Simulation summary

At the LDA level, Ag2Nb(S2)(P2S6) (Pnma, #62) (remark: it relaxed far from the starting structure) shows a mean atomic volume of 19.8 Å^3/atom. In experiments on it, the volume is 20.92 Å³/atom (diffraction). According to optB86b-vdW, NaCl-type BaS has a mean atomic volume of 32.2 Å^3/atom. When it is measured, the volume is 32.58 Å³/atom (diffraction). At the BLYP level, Mg2Cu (Fddd, #70) shows a mean atomic volume of 18.7 Å^3/atom. Measurements on it find a volume of 18.22 Å³/atom (diffraction). According to PBE0, NdVO4 (I41/amd) has a mean atomic volume of 14.5 Å^3/atom. In experiments on NdVO4 (I41/amd), the volume is 14.39 Å³/atom (diffraction). According to B3LYP, Li2ZnGe (F-43m, #216) has a mean atomic volume of 14.8 Å^3/atom. In the lab, it shows a volume of 14.28 Å³/atom (diffraction). At the vdW-DF-cx level, α-Sm (R-3m, #166) shows a mean atomic volume of 31.8 Å^3/atom. As measured, Sm (R-3m) has a volume of 33.12 Å³/atom (diffraction). At the MS2 level, V5Si3 (I4/mcm) shows a mean atomic volume of 12.8 Å^3/atom. Measurements on it find a volume of 13.21 Å³/atom (diffraction). At the AM05 level, jadarite NaLiHSiB3O8 shows a mean atomic volume of 10.1 Å^3/atom. Experimentally, NaLiHSiB3O8 (P21/c) has a volume of 9.90 Å³/atom (298 K, diffraction). At the PBE level, ZrB12 (Fm-3m) shows a mean atomic volume of 7.8 Å^3/atom. In the lab, it shows a volume of 7.82 Å³/atom (293 K, diffraction). At the HSE06 level, LuCo3 (R-3m) shows a mean atomic volume of 15.0 Å^3/atom. At the rev-vdW-DF2 level, ilmenite-type NiTiO3 shows a mean atomic volume of 10.0 Å^3/atom. In the lab, it shows a volume of 10.08 Å³/atom (diffraction). According to PBE, Na3MoO4Cl (P4/nmm, #129) has a mean atomic volume of 17.3 Å^3/atom. In the lab, Na3MoO4Cl (P4/nmm) shows a volume of 16.66 Å³/atom (296 K, diffraction). At the MS2 level, scacchite (MnCl2) shows a mean atomic volume of 24.2 Å^3/atom. At the B3LYP level, CdCl2-type CoCl2 (remark: it relaxed far from the starting structure) shows a mean atomic volume of 31.6 Å^3/atom. Measurements on it find a volume of 21.09 Å³/atom (diffraction). According to rev-vdW-DF2, hexagonal YMnO3 (P63cm, #185) has a mean atomic volume of 12.3 Å^3/atom. Experiment gives it a volume of 12.37 Å³/atom (180 K, diffraction). At the AM05 level, antifluorite Na2S (Fm-3m, #225) shows a mean atomic volume of 23.4 Å^3/atom. When it is measured, the volume is 23.39 Å³/atom (diffraction). At the PBEsol level, inverse spinel MgFe2O4 (Imma, #74) shows a mean atomic volume of 10.1 Å^3/atom. In experiments on MgFe2O4 (P4122), the volume is 9.98 Å³/atom (diffraction). At the r2SCAN level, Mo5Ge3 (P63/mcm) shows a mean atomic volume of 15.3 Å^3/atom. According to BLYP, Tb3Fe5O12 (Ia-3d) has a mean atomic volume of 12.5 Å^3/atom. In experiments on it, the volume is 12.02 Å³/atom (diffraction). According to LDA, WCl4 (C2/m) has a mean atomic volume of 21.4 Å^3/atom. According to optB88-vdW, AuIn2 (Fm-3m) has a mean atomic volume of 25.0 Å^3/atom. In the lab, it shows a volume of 22.91 Å³/atom (diffraction). At the PBE level, B2 NiGa (Pm-3m) shows a mean atomic volume of 12.5 Å^3/atom. In experiments on it, the volume is 12.09 Å³/atom (diffraction). At the B3LYP level, In(OH)3 (R-3, #148) shows a mean atomic volume of 9.4 Å^3/atom. At the r2SCAN+D4 level, Ta5Ge3 (I4/mcm, #140) shows a mean atomic volume of 16.4 Å^3/atom. According to PBEsol, CsMnBr3 (P63/mmc) has a mean atomic volume of 31.1 Å^3/atom. Experiment gives it a volume of 32.76 Å³/atom (diffraction). According to BLYP, alpha-LiZnPO4 has a mean atomic volume of 12.8 Å^3/atom. Experimentally, it has a volume of 12.02 Å³/atom (diffraction). According to r2SCAN+D4, fluorite-type LuH2 (Fm-3m) has a mean atomic volume of 10.2 Å^3/atom. In experiments on it, the volume is 10.62 Å³/atom (diffraction). At the r2SCAN level, Heusler Pd2MnSn shows a mean atomic volume of 16.3 Å^3/atom. In experiments on it, the volume is 16.25 Å³/atom (diffraction). At the rev-vdW-DF2 level, α-MoSi2 (I4/mmm) shows a mean atomic volume of 13.5 Å^3/atom. As measured, MoSi2 (I4/mmm) has a volume of 13.42 Å³/atom (diffraction). At the LAK level, åkermanite (Ca2MgSi2O7) shows a mean atomic volume of 12.8 Å^3/atom. As measured, it has a volume of 12.81 Å³/atom (297 K, diffraction). According to PBE+D3, rock-salt EuSe (Fm-3m, #225) has a mean atomic volume of 27.1 Å^3/atom. When it is measured, the volume is 29.66 Å³/atom (diffraction). According to revPBE+D3, PtAs2 (Pa-3, #205) has a mean atomic volume of 17.6 Å^3/atom. In the lab, it shows a volume of 17.70 Å³/atom (diffraction).